Computed values

When ilmenite NiTiO3 (R-3) (+1.2% biaxial strain in the (0001) plane) is calculated with DFT (PBE), the net magnetic moment is 0.40 μB/atom. In experiments on unstrained NiTiO3 (R-3), the saturation moment per atom is 0.446 μB (in a saturating field, 1.5 K, pulsed-field magnetisation).